First-principles data

(11-20)-oriented hexagonal intermetallic HfCu2 surface (#191), 6.3 Å film by r²SCAN → theoretical band gap 0.0 eV
β-ZnC2O4, Cd replacing Zn (Cd_{Zn}), 1 in 4 by r2SCAN+rVV10 → theoretical widest DOS gap near the Fermi level EF 3.622 eV, theoretical gap between the highest occupied and lowest unoccupied levels 3.622 eV
tetragonal lanthanum copper gallium germanide La2Cu3GaGe4 (#115), Pb replacing Ge (Pb_{Ge}) (site 1 of 3), 1 in 16 by r2SCAN+SOC → substitutional energy 0.9 eV
(10-10)-oriented hexagonal magnesium scandium nitride MgSc2N surface (#194), 13.9 Å film by r2SCAN+rVV10 → surface energy 1.6 J/m2
triclinic Ba2Pd4SbS7 (#1), middle pair by r²SCAN (remark: doubtful: the reference from which the result counts may be unsound) → pair binding energy (negative = bound) -0.626 eV
monoclinic intermetallic YNi4Cu8 (#12) by OFR2 → DOS within ~0.4 eV of EF 0.624 states/eV per atom
(100)-oriented tetragonal intermetallic Ta4FeCo surface (#97), 6.0 Å film by vdW-DF2 → electron work function 4.0 eV
trigonal NbWSi2C4 (#156), N replacing C (N_{C}) (next to 1 Si and 3 W), 1 in 16 by TM → DOS within ~0.4 eV of EF 0.337 states/eV per atom
La3As2S (Immm) by GGA-PBEsol (remark: without LO-TO splitting) → highest phonon wavenumber at q = 0 (without LO–TO splitting) 222 cm-1
rhombohedral ordered GaP0.5As0.5 (#166) by HSE → theoretical min. direct gap 1.734 eV; vs measured: GaP0.5As0.5 (alloy, F-43m): smallest direct gap = 2.04 eV (polycrystal, 1e+17 carriers per cm³, 300 K, electroreflectance)
(11-20)-oriented trigonal strontium tin telluride SrSn2Te3 surface (#164), 6.8 Å film by HISS → theoretical min. direct gap 0.757 eV
orthorhombic CuGeO3 by rVV10+SOC (remark: not the ground state; doubtful: the gap is so narrow that the bands may be crossed or inverted) → theoretical band gap 0.0 eV; vs measured: optical gap = 3.5 eV (roughly, at an unstated temperature, from the absorption edge)
calcium lead bromide CaPb2Br6, free-standing 2D crystal by GGA-PBEsol → E_vac − E_CBM 3.8 eV
tetragonal Zr5BN4 (#87) by DFT-LDA → DOS within ~0.4 eV of EF 0.287 states/eV per atom
(110)-oriented tetragonal intermetallic Ta3Ag2 surface (#139), 4.7 Å film by r2SCAN+SOC → electron work function 4.4 eV
Nb3W2Mo4 (P-3m1), (10-10) surface, 3.9 Å film by HSE (remark: doubtful) → DOS within ~0.2 eV of EF 0.610 states/eV per atom